Simulation summary

## HfGeTi2O8 [P2, monoclinic]
r2SCAN meta-GGA results
mean atomic volume: 11.8 Å^3/atom

## NiIn [P3m1], on the lattice of AgIn
DFT (PBEsol) results
calculated E_g: 0.00 eV

## WPO5 [Pnma, orthorhombic]
DFT (PBEsol) results
formation energy per atom: -2.22 eV atom⁻¹

## Y3TaO7 [Cmcm, orthorhombic], at 4 GPa
HSE06@PBE results
calculated E_g: 5.44 eV

## CoAl2 [P-3m1], spins alternating (10-11) planes
DFT-LDA results
mass per unit volume: 4.813 g cm⁻³
average nearest-neighbour interatomic distance: 2.403 angstrom

## TiFeTe4 [P2/m, monoclinic]
rVV10 results
mean atomic volume: 26.4 Å^3/atom

## ordered AlP0.5As0.5 [P-4m2, tetragonal]
r2SCAN meta-GGA results
calculated E_g: 1.80 eV

## CrWFe2Ga4Ge4 [I-42m, tetragonal]
DFT-LDA results
electronic DOS in a window of about ±0.4 eV centered on the Fermi energy: 0.634 states/eV per atom
spin polarization near the Fermi level: -20.19 %
maximum local spin moment: 1.645 μB

## ordered GaP0.2As0.8 [I-4m2, tetragonal]
PET-MAD-S 1.6 (machine-learned potential) results
formation energy per atom: -0.45 eV atom⁻¹

## tetragonal PbTiO3
r2SCAN meta-GGA results
remark: doubtful: it includes the strain energy of another functional's geometry
formation energy per atom: -2.52 eV atom⁻¹
lab value: formation enthalpy -1194 kJ/mol (298 K, Kubaschewski's thermochemical tables)

## open-framework Si (Si24) [Cmcm, orthorhombic], -1.5% biaxial strain in the (001) plane
PET-OMat-S (machine-learned potential) results
mean atomic volume: 21.5 Å^3/atom
lab value: unstrained Si (Fd-3m): volume 20.02 Å³/atom (298 K, diffraction)

## NiPt [R-3m, rhombohedral]
DFT (PBE) results
unit cell dimension a: 2.715 angstrom
c: 12.75 angstrom
mass per unit volume: 15.53 g cm⁻³
average nearest-neighbour interatomic distance: 2.641 angstrom

## HfZrCoP [P21/m], -2.25% uniaxial strain along [100]
DFT (PBE) results
longest Zr–neighbour distance in the first coordination sphere: 2.816 angstrom
⟨ε_⊥⟩: 0.681 %

## Nb2TiVO8 [Cm, monoclinic], +0.75% uniaxial strain along [010]
MACE-MPA-0 (machine-learned potential) results
mean atomic volume: 13.5 Å^3/atom

## ordered Ge0.5Sn0.5TaC [P3m1, trigonal], -1% biaxial strain in the (0001) plane
DFT-LDA results
unit cell dimension a: 3.325 angstrom
c: 10.13 angstrom
mass per unit volume: 9.882 g cm⁻³
average nearest-neighbour interatomic distance: 2.148 angstrom
minimum distance from C to its nearest neighbors: 2.010 angstrom
longest C–neighbour distance in the first coordination sphere: 2.107 angstrom

## ordered PtSe0.5Te0.5, 2D sheet, on the lattice of Pt2STe
r2SCAN meta-GGA results
electronic DOS in a window of about ±0.2 eV centered on the Fermi energy: 0.538 states/eV per atom

## GeSi2 [Imma], at 1.5 GPa
DFT (PBEsol) results
remark: without LO-TO splitting
ω_max(Γ): 505 cm⁻¹

## HfPtS2Se2 [Pm], +6.75% shear strain between [010] and [100]
HSE06@PBE results
calculated E_g: 0.79 eV

## Sc2YGaN4 [Pmmm, orthorhombic]
PET-OMat-S (machine-learned potential) results
mean atomic volume: 12.0 Å^3/atom

## Pt3PdSi4 [Pm], +2.4% biaxial strain in the (100) plane
SevenNet-l3i5 (machine-learned potential) results
strain energy: 10.32 meV atom⁻¹
average in-plane stress (tensile positive): 4.422 GPa

## La2O2Bi2Se3S, 2D sheet
revPBE+D3(BJ) results
remark: doubtful
electron affinity (EA): 4.35 eV

## antiperovskite Ca3BiN
revTPSS results
mean atomic volume: 23.6 Å^3/atom
lab value: volume 23.36 Å³/atom (diffraction)

## GaB5N5As [P3m1, trigonal], on the lattice of GaB5N5P
rev-vdW-DF2 results
electronic DOS in a window of about ±0.4 eV centered on the Fermi energy: 0.279 states/eV per atom

## K2VNbO6 [Fm-3m]
r2SCAN meta-GGA results
remark: doubtful
electron effective mass m*: 0.43 m₀

## Ga2PN [P-4m2, tetragonal], at 2 GPa
MACE-MPA-0 (machine-learned potential) results
lowest optical-branch frequency at the BZ center (negative for an imaginary mode): 108.5 cm⁻¹

## AgPb4O4Cl [P4/n, tetragonal], -0.75% biaxial strain in the (001) plane
rev-vdW-DF2 results
unit cell dimension a: 8.191 angstrom
c: 6.325 angstrom
mass per unit volume: 8.109 g cm⁻³
average nearest-neighbour interatomic distance: 2.293 angstrom
minimum distance from Pb to its nearest neighbors: 2.238 angstrom
longest Pb–neighbour distance in the first coordination sphere: 2.290 angstrom
lab value: unstrained AgPb4O4Cl (P4/n): a = 8.197, c = 6.257 Å (diffraction)

## zinc-blende Si0.5Ge0.5, at 4 GPa
CHGNet 0.3.0+D3(BJ) (machine-learned potential) results
mean atomic volume: 20.4 Å^3/atom

## PbHgBr4, 2D sheet
WC results
calculated minimum direct band gap: 2.668 eV

## Y2ScGaN4 [P4mm], on the lattice of Y2ScInN4
DFT (PBEsol) results
electron effective mass m*: 0.22 m₀

## K2GeBr6 [P21/c, monoclinic]
r2SCAN meta-GGA results
remark: doubtful
hole effective mass m_h* harmonically averaged over directions: 1.838 m₀

## CuAuClI [Pmm2]
DFT (PBEsol) results
formation energy per atom: -0.11 eV atom⁻¹

## TiSiC2 [R3m, rhombohedral]
DFT (PBE) results
unit cell dimension a: 3.192 angstrom
c: 16.11 angstrom
mass per unit volume: 3.504 g cm⁻³
average nearest-neighbour interatomic distance: 1.939 angstrom
minimum distance from Si to its nearest neighbors: 1.910 angstrom
longest Si–neighbour distance in the first coordination sphere: 1.933 angstrom